First-principles data

Calculations on intermetallic Y₃FeAl₃Sn₂ (P6̄2m) with r2SCAN yield a volume of 21.7 Å³ per atom.
With HSE06, we obtain for Tl3Sr2NpS6 (C2/m) a calculated least direct gap of 1.44 eV.
Calculations on intermetallic RhZn₃ (I4/mmm) with r2SCAN yield a unscreened plasma energy of free electrons of 5.11 eV, a least unscreened plasma energy over polarisations of 4.35 eV, a lowest plasmon of 15.01 eV, a plasmonic quality −ε1/ε2 at 633 nm of 0.19, a sunlight absorbed by an opaque piece of 40 % and a daylight through a 10 nm film of 32 %.
With r²SCAN+U, we obtain for PbFe2(P2O7)2 (P-1) an elastic constant (C24) of 12.7 GPa, an elastic constant (C25) of -22.1 GPa, an elastic constant (C26) of 4.1 GPa, an elastic constant (C34) of -12.0 GPa, an elastic constant (C35) of -7.1 GPa and an elastic constant (C36) of 17.5 GPa.
Calculations on Co4Al5Si (C2/m) with r2SCAN yield a states at the Fermi level per eV per atom of its element (Co 3d) of 0.82, a states at the Fermi level per eV per atom of its element (Al 3p) of 0.27 and a states at the Fermi level per eV per atom of its element (Si 3p) of 0.24.
Calculations on La₄N₂PTe₂ (C2/m) with r²SCAN+rVV10 yield a field gradient Vzz (Te) of 11.0 ×10²¹ V/m² and a field gradient's asymmetry (Te) of 0.08.
With HSE06, we obtain for the strontium cerium zirconium arsenide Sr₃Ce₂ZrAs₆ (C2/m) a calculated least direct gap of 1.04 eV and a calculated band gap with spin-orbit coupling of 0.59 eV.
With r2SCAN, we obtain for intermetallic Ba₂Ag₂Au₁₅ (R3̄m) a states at the Fermi level of 0.20 per eV per atom.
Calculations on hexagonal GaTe (P63/mmc) with HSE06 yield a calculated least direct gap of 1.48 eV, a calculated band gap with spin-orbit coupling of 0.78 eV and a calculated least direct gap with spin-orbit coupling of 1.38 eV. Experiment gives GaTe (P63/mmc) a smallest direct gap of 1.45 eV (film, optical transmission).
Calculations on the sodium copper zirconium selenide NaCuZr₂Se₅ (Cmcm) with r2SCAN yield a distance to the next valence band of 0.19 eV.
With r2SCAN, we obtain for intermetallic Sc₂PdGa (Fm3̄m) a volume of 18.4 Å³ per atom.
With r2SCAN, we obtain for the calcium lead fluoride Ca₃PbF₂ (Cmcm) a volume of 23.1 Å³ per atom.
With HSE06, we obtain for the strontium actinium cobalt oxide SrAcCoO₄ (Ama2) a sizes of the largest moments within atomic spheres (Co) of 2.01 μB.
Calculations on C15H12ClF2N3O3 (P-1) with r²SCAN+rVV10 yield a calculated band gap of 1.74 eV.
Calculations on Ag₅SSe₂ (Imm2) with r2SCAN yield an energy of formation of -0.07 eV per atom.
Calculations on intermetallic Pd₁₄ZnAl (P4/mmm) with r2SCAN yield a states at the Fermi level per eV per atom of its element (Pd 4d) of 1.18, a states at the Fermi level per eV per atom of its element (Zn 3d) of 0.006 and a states at the Fermi level per eV per atom of its element (Al 3p) of 0.16.